Simulation summary

## BaCd4La in F-43m, +1.5% uniaxial strain along [001]
PET-OMAD-S (machine-learned potential) results
cell volume per atom: 26.8 A^3/atom

## ZrOS in P213
PET-MAD-S 1.6 (machine-learned potential) results
cell volume per atom: 15.6 A^3/atom
lab value: volume = 15.40 Å³/atom (diffraction)

## Cu2AgSn in Fm-3m, biaxially strained by +2.25% in the (001) plane
DFT-PBEsol results
cell volume per atom: 15.3 A^3/atom

## Ti6ZnSn in P-6m2, -0.5% biaxial strain in the (11-20) plane
DFT-PBEsol results
cell volume per atom: 16.4 A^3/atom

## Ni2TlS2 in I4/mmm
SevenNet-0 (machine-learned potential) results
cell volume per atom: 18.5 A^3/atom
lab value: volume = 18.36 Å³/atom (diffraction)

## Sr2BiNbO6 in P4/mmm, at 20 GPa
DFT-PBE results
cell volume per atom: 13.7 A^3/atom

## Ge2ZrTiO6 in I4mm, at 5 GPa
DFT-PBEsol results
cell volume per atom: 12.4 A^3/atom

## Zn6S2Se3Te in P3m1
Stillinger-Weber (force field) results
cell volume per atom: 23.0 A^3/atom

## Zr3TiNb2N6 in Pm
PET-OMAD-S (machine-learned potential) results
cell volume per atom: 11.0 A^3/atom

## orthorhombic ZnSiN2 in Pna21, +3% uniaxial strain along [010]
DFT-PBE results
cell volume per atom: 10.7 A^3/atom

## Sr2CoAl3O8 in P2_1
PBE+U results
cell volume per atom: 14.5 A^3/atom

## LaCuSi in P6_3/mmc
DFT-PBEsol results
cell volume per atom: 20.7 A^3/atom
lab value: volume = 21.41 Å³/atom (diffraction)

## Mg2CdZnO4 in P3m1, P3m1 site ordering, fraction of unlike pairs = 10%
PET-OMat-S (machine-learned potential) results
cell volume per atom: 13.4 A^3/atom

## InBAl2As4 in Pm
DFT (LDA) results
cell volume per atom: 21.0 A^3/atom

## anti-Ruddlesden-Popper Ca4Sb2O in I4/mmm
DFT (r2SCAN) results
cell volume per atom: 25.7 A^3/atom
lab value: volume = 25.53 Å³/atom (diffraction)

## Sn7Ge2Si7 in P3m1, pressurized to 3 GPa
PET-MAD-S 1.6 (machine-learned potential) results
cell volume per atom: 25.4 A^3/atom

## IrCoPtSi6 in P3m1, pressurized to 4.5 GPa
DFT-PBEsol results
cell volume per atom: 14.2 A^3/atom

## CsTlI2 in P4/mmm
MACE-MPA-0 (machine-learned potential) results
cell volume per atom: 44.5 A^3/atom

## TaWMo2Se8 in Pmm2
GFN1-xTB (tight binding) results
cell volume per atom: 19.1 A^3/atom

## CrV2CSi in Cmcm
DFT-PBE results
cell volume per atom: 11.5 A^3/atom

## Ru3Pt in Pmm2
DFT (r2SCAN) results
cell volume per atom: 14.0 A^3/atom

## CsScNb2O7 in P4/mmm
MACE-MPA-0 (machine-learned potential) results
cell volume per atom: 15.7 A^3/atom

## RhB (rhodium monoboride) in P6_3/mmc
WC results
cell volume per atom: 10.0 A^3/atom

## A-type Y2O3 in P-3m1, +3% biaxial strain in the (11-20) plane
MS2 results
cell volume per atom: 13.9 A^3/atom
lab value: unstrained Y2O3 (Ia-3): volume = 14.89 Å³/atom (diffraction)

## Mg2LaNiCu8 in P6_3/mmc
DFT-PBE results
cell volume per atom: 15.1 A^3/atom

## V2RuCoSi2 in Pmn2_1
CHGNet 0.3.0 (machine-learned potential) results
cell volume per atom: 12.9 A^3/atom

## TiO2 in Pnma
DFT-PBEsol results
cell volume per atom: 16.6 A^3/atom
lab value: TiO2 (P42/mnm): volume = 10.41 Å³/atom (diffraction)

## TaW3Mo3 in Cm, biaxially strained by +1% in the (001) plane
EAM (force field) results
cell volume per atom: 16.3 A^3/atom

## TaNbW2S8 in P-6m2
GFN1-xTB (tight binding) results
cell volume per atom: 16.9 A^3/atom

## Sn3SiO8 in P2/m
PET-OMat-S (machine-learned potential) results
cell volume per atom: 11.4 A^3/atom

## Al4Se3Te3 in P2/m, biaxially strained by -1% in the (001) plane
PBE+D3(BJ) results
cell volume per atom: 23.7 A^3/atom

## Ge2InBiTe5 in P-3m1
rev-vdW-DF2 results
cell volume per atom: 30.4 A^3/atom